When HfBaGe<sub>2</sub>Cl [Cc] (+2.4% [100] uniaxial strain) is calculated with DFT (PBEsol), the density of states N(E) averaged over approximately E<sub>F</sub> ± 0.2 eV is 0.370 states/eV per atom, the strain-induced change in total energy is 2.061 meV atom⁻¹ and the uniaxial stress (tension positive) is 1.228 GPa.

We ran DFT (PBEsol) on a sheet of TaS2 (+1.2% biaxial strain in its plane) and found that its density of states N(E) averaged over approximately E<sub>F</sub> ± 0.2 eV is 0.746 states/eV per atom, its strain-induced change in total energy is 4.454 meV atom⁻¹ and its average in-plane stress σ<sub>2D</sub> (+ tensile, − compressive) is 1.885 N/m.

When rutile VO<sub>2</sub> [P4<sub>2</sub>/mnm] is calculated with DFT (PBE), the density of states N(E) averaged over approximately E<sub>F</sub> ± 0.2 eV is 0.483 states/eV per atom, the near-E<sub>F</sub> spin polarization is 90.91 % and the maximum site-projected spin moment is 0.914 μ_B.

We ran r2SCAN meta-GGA on Ta<sub>3</sub>HfC<sub>4</sub> [C2/m] (-2% equibiaxial strain in (100)) and found that its density of states N(E) averaged over approximately E<sub>F</sub> ± 0.2 eV is 0.262 states/eV per atom, its strain-induced change in total energy is 19.49 meV atom⁻¹ and its mean in-plane stress σ<sub>∥</sub> (positive = tensile) is -13.94 GPa.

When In [I4/mmm] is calculated with AM05+SOC, the density of states N(E) averaged over approximately E<sub>F</sub> ± 0.2 eV is 0.458 states/eV per atom and the mean carrier speed at the Fermi energy is 14.63 10⁵ m/s.

We ran DFT (PBE) on TaSiCSn [Pmm2] (at 5 GPa) and found that its density of states N(E) averaged over approximately E<sub>F</sub> ± 0.2 eV is 0.527 states/eV per atom.

When RuWC [R3m] is calculated with r2SCAN meta-GGA, the density of states N(E) averaged over approximately E<sub>F</sub> ± 0.2 eV is 0.578 states/eV per atom and the mean carrier speed at the Fermi energy is 3.526 10⁵ m/s.

We ran DFT (PBEsol) on LuCoMnSi2 [I-4m2] (on the lattice of PrCoMnSi2) and found that its density of states N(E) averaged over approximately E<sub>F</sub> ± 0.2 eV is 0.821 states/eV per atom, its near-E<sub>F</sub> spin polarization is -45.40 % and its maximum site-projected spin moment is 0.962 μ_B.

When Ti<sub>2</sub>YLaO<sub>6</sub> [Fm-3m] is calculated with DFT (PBE), the density of states N(E) averaged over approximately E<sub>F</sub> ± 0.2 eV is 0.352 states/eV per atom.

We ran r²SCAN+rVV10 on Nb<sub>4</sub>HfC<sub>5</sub> [R-3m] (+2.4% (0001) biaxial strain, out-of-plane dimension fixed) (remark: doubtful) and found that its density of states N(E) averaged over approximately E<sub>F</sub> ± 0.2 eV is 0.227 states/eV per atom.

We ran DFT (PBE) on NbSiC<sub>2</sub> [P3m1] and found that its density of states N(E) averaged over approximately E<sub>F</sub> ± 0.2 eV is 0.239 states/eV per atom.

When a free-standing 2D crystal of ordered SnSe<sub>0.5</sub>Te<sub>0.5</sub> (lattice fixed to that of Ge<sub>2</sub>SeTe) is calculated with DFT-LDA, the density of states N(E) averaged over approximately E<sub>F</sub> ± 0.2 eV is 0.239 states/eV per atom.

When CaF2-type CoSi<sub>2</sub> (-2.25% equibiaxial strain in (111)) is calculated with DFT (PBEsol), the density of states N(E) averaged over approximately E<sub>F</sub> ± 0.2 eV is 0.331 states/eV per atom, the mean carrier speed at the Fermi energy is 7.591 10⁵ m/s, the strain-induced change in total energy is 14.70 meV atom⁻¹ and the mean in-plane stress σ<sub>∥</sub> (positive = tensile) is -8.237 GPa.

We ran DFT (PBEsol) on NiFeSe<sub>2</sub> [P-3m1] and found that its density of states N(E) averaged over approximately E<sub>F</sub> ± 0.2 eV is 1.063 states/eV per atom and its mean carrier speed at the Fermi energy is 2.590 10⁵ m/s.

We ran SCAN on Cu2AuAl [F-43m] (on the lattice of Cu2AuSn) and found that its density of states N(E) averaged over approximately E<sub>F</sub> ± 0.2 eV is 0.276 states/eV per atom and its mean carrier speed at the Fermi energy is 12.27 10⁵ m/s.

We ran optB88-vdW on PtCuAg [P3m1] and found that its density of states N(E) averaged over approximately E<sub>F</sub> ± 0.2 eV is 0.371 states/eV per atom and its mean carrier speed at the Fermi energy is 8.425 10⁵ m/s.

We ran DFT (PBE) on GeSi7 [R3] (-1.5% biaxial strain in the (0001) plane) (remark: doubtful) and found that its density of states N(E) averaged over approximately E<sub>F</sub> ± 0.2 eV is 0.114 states/eV per atom.

Experiment gives NiFe (alloy, Fm-3m) an ordered moment of 2.6 μB (for Fe, neutron diffuse scattering). We ran DFT (PBEsol) on NiFe [I41/amd] and found that its density of states N(E) averaged over approximately E<sub>F</sub> ± 0.2 eV is 1.026 states/eV per atom, its mean carrier speed at the Fermi energy is 2.552 10⁵ m/s, its near-E<sub>F</sub> spin polarization is -65.72 %, its maximum site-projected spin moment is 2.548 μ_B, its orientationally averaged unscreened plasma frequency is 5.858 eV and its Drude ħω_p (ab-plane component) is 5.763 eV.

We ran WC on IrCuAl4 [P4/mmm] and found that its density of states N(E) averaged over approximately E<sub>F</sub> ± 0.2 eV is 0.408 states/eV per atom.

When TiN [P6<sub>3</sub>/mmc] is calculated with DFT (PBE), the density of states N(E) averaged over approximately E<sub>F</sub> ± 0.2 eV is 0.371 states/eV per atom.

We ran DFT (PBEsol) on InCo<sub>2</sub>Sb [P2<sub>1</sub>] (+0.75% [001] uniaxial strain) (remark: doubtful: the average over energy may be far from the value at the Fermi level itself, and can even change the other way) and found that its density of states N(E) averaged over approximately E<sub>F</sub> ± 0.2 eV is 0.602 states/eV per atom.

We ran r2SCAN meta-GGA on Ir<sub>2</sub>W<sub>3</sub>Ti<sub>3</sub> [Pmm2] (-2.4% equibiaxial strain in (001)) and found that its density of states N(E) averaged over approximately E<sub>F</sub> ± 0.2 eV is 0.563 states/eV per atom, its strain-induced change in total energy is 33.75 meV atom⁻¹ and its mean in-plane stress σ<sub>∥</sub> (positive = tensile) is -14.94 GPa.

We ran DFT (PBE) on Sr2NiOsO6 [P4/mmm] and found that its density of states N(E) averaged over approximately E<sub>F</sub> ± 0.2 eV is 0.555 states/eV per atom, its near-E<sub>F</sub> spin polarization is 28.99 % and its maximum site-projected spin moment is 1.347 μ_B.

When Sc<sub>4</sub>GeAlC<sub>2</sub> [P-6m2] (-3% [0001] uniaxial strain) is calculated with r2SCAN meta-GGA, the density of states N(E) averaged over approximately E<sub>F</sub> ± 0.2 eV is 0.357 states/eV per atom.

We ran optB88-vdW on MnMoAs2Cl2 [Cm] (+2.4% biaxial strain in the (001) plane) and found that its density of states N(E) averaged over approximately E<sub>F</sub> ± 0.2 eV is 0.547 states/eV per atom, its near-E<sub>F</sub> spin polarization is -12.29 % and its maximum site-projected spin moment is 2.244 μ_B.

We ran r2SCAN meta-GGA on NbTa<sub>5</sub>N<sub>3</sub> [Cm] (+2% equibiaxial strain in (001)) and found that its density of states N(E) averaged over approximately E<sub>F</sub> ± 0.2 eV is 0.344 states/eV per atom, its strain-induced change in total energy is 15.17 meV atom⁻¹ and its mean in-plane stress σ<sub>∥</sub> (positive = tensile) is 9.393 GPa.

We ran r²SCAN+rVV10 on WHfN<sub>2</sub> [P-6m2] and found that its density of states N(E) averaged over approximately E<sub>F</sub> ± 0.2 eV is 0.152 states/eV per atom and its mean carrier speed at the Fermi energy is 2.763 10⁵ m/s.

We ran DFT (PBEsol) on VFeN2 [P-4m2] (-3% uniaxial strain along [100], other dimensions held) and found that its density of states N(E) averaged over approximately E<sub>F</sub> ± 0.2 eV is 0.794 states/eV per atom, its mean carrier speed at the Fermi energy is 2.289 10⁵ m/s, its near-E<sub>F</sub> spin polarization is -1.94 %, its maximum site-projected spin moment is 0.210 μ_B and its uniaxial stress (tension positive) is -10.76 GPa.

We ran DFT (PBE) on MnFe2CoNi2 [P2/m] (+0.8% uniaxial strain along [010]) and found that its density of states N(E) averaged over approximately E<sub>F</sub> ± 0.2 eV is 0.705 states/eV per atom, its near-E<sub>F</sub> spin polarization is -44.61 %, its maximum site-projected spin moment is 3.206 μ_B, its strain-induced change in total energy is 0.319 meV atom⁻¹ and its uniaxial stress (tension positive) is 1.095 GPa.

We ran DFT-LDA on FeTi<sub>6</sub>TeS [P-6] (lattice fixed to that of Zr<sub>6</sub>FeTeS) and found that its density of states N(E) averaged over approximately E<sub>F</sub> ± 0.2 eV is 1.384 states/eV per atom.

When ordered Mg<sub>0.25</sub>Zn<sub>0.75</sub>S [Pm-3m] is calculated with DFT (PBEsol) (remark: doubtful), the density of states N(E) averaged over approximately E<sub>F</sub> ± 0.2 eV is 0.089 states/eV per atom.

We ran WC on GaFe<sub>3</sub>O [Pm-3m] and found that its density of states N(E) averaged over approximately E<sub>F</sub> ± 0.2 eV is 0.790 states/eV per atom, its near-E<sub>F</sub> spin polarization is -58.77 % and its maximum site-projected spin moment is 1.744 μ_B.